{"compound": "SnPd2Li", "space_group": "Fm-3m", "method": "r²SCAN, with independent particles", "193 nm k value of the film": 1.28, "real part of the film's complex refractive index at 193 nm": 1.48}
{"compound": "MnSe2O6", "space_group": "P21/c", "method": "r²SCAN, Reuss's bound at 300 K", "Reuss bulk modulus K_R at 300 K (r2SCAN) [GPa]": 36.3}
{"compound": "Y3CBi", "space_group": "Cmmm", "system": "(001) surface", "method": "DFT-r2SCAN", "surface energy γ [J m⁻²]": 0.9}
{"compound": "Ga6Co5Mn", "space_group": "P4/mmm", "method": "DFT-r2SCAN", "density ρ [g/cm³]": 8.85, "energy relative to the most stable decomposition products [meV per atom]": 29, "cohesive energy (E_coh) [eV per atom]": 3.84, "total DOS at the Fermi energy [per eV per atom]": 0.34}
{"compound": "MgB4", "space_group": "Pnma", "method": "r²SCAN's bands fitted to HSE06's (with spin-orbit coupling)", "E_g used (HSE06+SOC) [eV]": 0.69}
{"compound": "2H-YCuO2", "space_group": "P63/mmc", "method": "r²SCAN's harmonic phonons", "band gap shift due to zero-point motion in a fixed cell, with phonons from r2SCAN [meV]": -300, "vibrational correction to E_g at 300 K and fixed lattice constants from r2SCAN lattice dynamics [meV]": -430}
{"compound": "HgCu2SiS4", "space_group": "I-42m", "method": "DFT-HSE06", "calculated direct band gap [eV]": 1.59, "calculated band gap including spin-orbit coupling [eV]": 1.58}
{"compound": "CuInSeS", "space_group": "I212121", "method": "DFT-HSE06", "calculated direct band gap [eV]": 0.98, "expt.": "CuInSeS (I-42d): band gap 1.25 eV (powder, diffuse reflectance)"}
{"compound": "UCaBa2O6", "space_group": "P21/c", "method": "DFT-HSE06", "calculated bandgap [eV]": 4.1}
{"compound": "Mn2NiLi5O8", "space_group": "C2/m", "system": "temperature: 300, mass of: Li, mass: 2.0", "method": "Boltzmann equation in r²SCAN+U, with Li's mass set to 2", "mean relative phonon linewidth at 300 K (BTE, r2SCAN+U, one element's mass changed) [%]": 8.31}
{"compound": "SiTe", "space_group": "Cmc21", "method": "DFT-HSE06", "calculated bandgap [eV]": 1.0, "expt.": "SiTe (amorphous): optical gap 1.24 eV (mobility edge to mobility edge transition, pump-probe reflectivity)"}
{"compound": "InCu2Sr2", "space_group": "Immm", "system": "(001) surface", "method": "DFT-r2SCAN", "surface energy γ [J m⁻²]": 0.7}
{"compound": "ScKH2As2O8", "space_group": "C2/c", "system": "(10-1) surface", "method": "r²SCAN+rVV10", "surface energy γ [J m⁻²]": 0.6}
{"compound": "OsMnGe", "space_group": "C2/m", "method": "r²SCAN+DMFT at 600 K with a fixed double counting, paramagnetic, with an assumed rate for phonons", "paramagnetic ρ_DMFT(600 K) [μΩ cm]": 130, "paramagnetic DMFT Seebeck coefficient at 600 K [μV/K]": 1}
{"compound": "VNbP", "space_group": "Pnma", "method": "DFT-r2SCAN", "300 K resistivity of 8-nm-wide square nanowires from r2SCAN, corrected for spin-orbit interaction where applicable [μΩ cm]": 39.5, "electron Drude lifetime τ_D at T = 300 K from r2SCAN, with spin–orbit correction if any [fs]": 7.4, "phonon-limited resistivity at 77 K from the Ziman formula (r2SCAN, including any spin-orbit correction) [μΩ cm]": 4.35, "Drude plasma energy at the r2SCAN level, with any correction for the spin-orbit interaction [eV]": 4.19, "temperature coefficient of the phonon-limited resistivity at 300 K (r2SCAN, with any spin-orbit correction) [% per K]": 0.387, "maximum-to-minimum directional resistivity ratio from r2SCAN with any spin-orbit coupling correction": 1.48}
{"compound": "SnZrO4", "space_group": "P2/c", "system": "temperature: 900, bands: hse06, carriers: electrons, doping: 19", "method": "perturbation theory (r²SCAN)", "ε_inf specified in the AMSET settings": 4.4}
{"compound": "Ho3InN", "space_group": "Pm-3m", "method": "phonons alone in r²SCAN, at 300 K", "electron λ_mfp (300 K, r2SCAN, any SOC correction applied) [nm]": 9.8, "phonon contribution to the electrical resistivity at 300 K [μΩ cm]": 24.15}
{"compound": "Sc2O2S", "space_group": "P63/mmc", "method": "DFT-r2SCAN", "calculated E_P at the smallest direct gap [eV]": 0.00}
{"compound": "Fe2DyB2", "space_group": "Fddd", "method": "DFT-r2SCAN", "compression modulus [GPa]": 164}
{"compound": "MoY6O12", "space_group": "R-3", "method": "DFT-r2SCAN", "max. principal κ_L (300 K, BTE, r2SCAN) [W/m·K]": 4.33}
{"compound": "Al5P3Se3", "space_group": "Pmm2", "system": "(132) surface", "method": "DFT-r2SCAN", "surface energy γ [J m⁻²]": 0.8}
{"compound": "ordered ZnTe0.25Se0.75", "space_group": "R3m", "system": "temperature: 300", "method": "DFT-HSE06", "lattice thermal conductivity along the most conductive direction at 300 K from the Boltzmann transport equation with HSE06 [W/m·K]": 11.97, "orientation-averaged phonon thermal conductivity at 300 K excluding phonon-isotope scattering (BTE with the HSE06 hybrid functional) [W/m·K]": 11.62, "relative contribution of four-phonon processes to the scattering of heat-carrying modes at 300 K, from the Boltzmann transport equation with HSE06 [%]": 15.0, "HSE06 BTE mean free path Λ_50 at 50% thermal conductivity accumulation at 300 K [nm]": 105.8, "κ_ph(300 K) along a from HSE06 Boltzmann transport calculations [W/m·K]": 11.97, "lattice thermal conductivity along the b axis at 300 K from the Boltzmann transport equation with HSE06 [W/m·K]": 11.97}
{"compound": "InAuPr", "space_group": "P-62m", "system": "(10-10) surface", "method": "DFT-r2SCAN", "surface energy γ [J m⁻²]": 1.2}
{"compound": "AlAu2LaGe", "space_group": "P4/nmm", "method": "DFT-r2SCAN", "formation energy [eV per atom]": -0.8}
{"compound": "Bi2SrTe4", "space_group": "R-3m", "method": "AMSET without the carriers' screening of phonons (r²SCAN's bands fitted to HSE06's, with spin-orbit coupling)", "POP share of the total electron scattering rate at 900 K (pure crystal) [%]": 95, "n-type power factor anisotropy at 900 K (AMSET, best-axis peak over worst-axis value at the same doping)": 11.2, "AMSET power factor at 900 K and optimal electron doping along the most favourable axis [μW/(cm K²)]": 14.7, "electrical conductivity at an electron concentration of 10¹⁹ cm⁻³ and 900 K (AMSET) [S/cm]": 144, "AMSET carrier mobility at an n-type doping level of 10¹⁹ cm⁻³ and T = 900 K [cm²/(V s)]": 39}
{"compound": "SnS2", "space_group": "R-3m", "method": "ensemble Monte Carlo (on r²SCAN's valleys corrected by HSE06)", "peak drift velocity v_p of electrons [10⁷ cm/s]": 0.859, "electric field to reach 90% of the maximum electron drift velocity [kV/cm]": 270, "electron mobility parallel to the electric field (Monte Carlo) [cm²/(V s)]": 51, "average electron energy at 100 kV/cm [eV]": 0.047, "average electron transit velocity for the first 50 nm traveled in a 100 kV/cm field [10⁷ cm/s]": 0.41, "v_drift (electrons, F = 100 kV/cm) [10⁷ cm/s]": 0.42}
{"compound": "Bi3La4", "space_group": "I-43d", "method": "DFT-PBEsol", "direction-averaged CLTE (PBEsol, full QHA, T = 300 K) [10⁻⁶/K]": 12.3, "fraction of the positive expansion contribution compensated by NTE modes (mode Grüneisen parameter γ_i < 0) at 300 K, calculated with PBEsol [%]": 0.00}
{"compound": "γ-In2Se3", "method": "r²SCAN+rVV10", "interband spacing to the next-higher band at the electron band edge [eV]": 0.60, "closest approach in energy of the top valence band to the next lower band around the VBM [eV]": 0.00, "lowest hole effective mass in any crystal direction [m_0]": 1.60, "highest hole effective mass in any crystal direction [m_0]": 2.49, "depth of the highest opposite-spin valence state below the valence band maximum [eV]": 0.00, "energy separation between the highest and second-highest valence bands at the VBM k-point [eV]": 0.15}
{"compound": "HfVAs", "space_group": "Pnma", "method": "DFT-r2SCAN", "remark": "the magnetic order is undecided", "net spin moment [μB/atom]": 0.0}
{"compound": "Co3Ti4", "space_group": "R-3", "system": "(4-3-11) surface", "method": "DFT-r2SCAN", "surface energy γ [J m⁻²]": 2.3}
{"compound": "X2-Sc2SiO5", "method": "harmonic phonons in HSE06 (as a correction to r²SCAN's)", "rms vibrational amplitude of oxygen along a single axis at 298 K with the HSE06 hybrid functional [Å]": 0.082, "HSE06 oxygen phonon band center [cm-1]": 481}
{"compound": "KNdO2", "space_group": "R-3m", "method": "full matrix elements in PBEsol, on HSE06's bands", "μ_n computed using full matrix elements [cm²/(V s)]": 35}